Compound & Space group & System & measured & Functional & Bulk elastic modulus [GPa] \\
\hline
Cr$_{2}$InTe$_{4}$ & No. 227 & - & - & DFT-r2SCAN & 50 \\
AsK$_{2}$LiO$_{4}$ & No. 14 & - & - & DFT-PBEsol & 32 \\
AlMgO$_{4}$Rh & No. 74 & - & - & DFT-r2SCAN & 194 \\
Pd$_{2}$SnSr & No. 166 & - & - & DFT-PBEsol & 61 \\
C$_{9}$MoNb$_{8}$ & No. 139 & - & - & DFT-r2SCAN & 312 \\
CoPt3 & Pm-3m & - & - & DFT-r2SCAN & 243 \\
Al$_{3}$Ge$_{5}$Mo$_{4}$ & No. 6 & - & - & DFT-r2SCAN & 160 \\
Al$_{2}$Ca$_{3}$Ge$_{2}$O$_{12}$Sr & No. 160 & - & - & r2SCAN+rVV10 & 191 \\
LiNdO$_{2}$ & No. 14 & - & - & DFT-r2SCAN & 116 \\
O$_{4}$SbV & No. 109 & - & - & r2SCAN+U & 217 \\
RbAu & Fm-3m & - & - & r2SCAN+rVV10 & 13 \\
LaMg$_{2}$N$_{4}$Ta & No. 152 & - & - & DFT-PBEsol & 105 \\
F$_{6}$MgMnV & No. 102 & - & - & r2SCAN+U & 102 \\
GeMnO$_{4}$ & No. 65 & - & - & DFT-r2SCAN & 254 \\
CoGa$_{2}$Li$_{4}$ & No. 166 & no spin & - & DFT-r2SCAN & 42 \\
GeMg$_{13}$O$_{12}$ & No. 166 & - & - & DFT-PBEsol & 141 \\
RaBaCe2As4 & Imma & - & - & r2SCAN+rVV10 & 57 \\
InN & No. 160 & - & InN (wurtzite, P63mc): bulk modulus = 140 GPa (300 K, adiabatic, derived from measured elastic constants) & DFT-r2SCAN & 140 \\
P$_{2}$S$_{6}$Tb$_{7}$ & No. 225 & - & - & DFT-r2SCAN & 84 \\
B$_{2}$CaO$_{6}$Zr & No. 148 & - & - & DFT-r2SCAN & 122 \\
Pt$_{4}$S$_{3}$Se & No. 121 & - & - & DFT-r2SCAN & 136 \\
Cu$_{2}$NiO$_{4}$Sn & No. 10 & - & - & r2SCAN+U & 148 \\
Li2MgSe2 & P3m1 & - & - & r2SCAN+rVV10 & 35 \\
AsCa$_{2}$O$_{12}$Rb$_{3}$W$_{2}$ & No. 15 & - & - & DFT-r2SCAN & 45 \\
HfB2O5 & P1 & - & HfB2O5 (P21/c): bulk modulus = 223 GPa (single crystal, synchrotron single-crystal X-ray diffraction in a diamond anvil cell) & DFT-r2SCAN & 185 \\
BiCsO$_{3}$ & No. 221 & - & - & DFT-r2SCAN & 94 \\
Os$_{2}$Y & No. 227 & - & - & DFT-r2SCAN & 225 \\
Hg3TaW2S6 & P-62m & - & - & r2SCAN+rVV10 & 52 \\
As$_{2}$CaNi$_{2}$ & No. 139 & - & - & DFT-PBEsol & 99 \\
CuO$_{4}$ScZn$_{2}$ & No. 164 & - & - & DFT-r2SCAN & 150 \\
CuO$_{3}$Pr & No. 167 & - & - & r2SCAN+U & 180 \\
CsSeTe$_{2}$TlZr & No. 14 & - & - & DFT-r2SCAN & 12 \\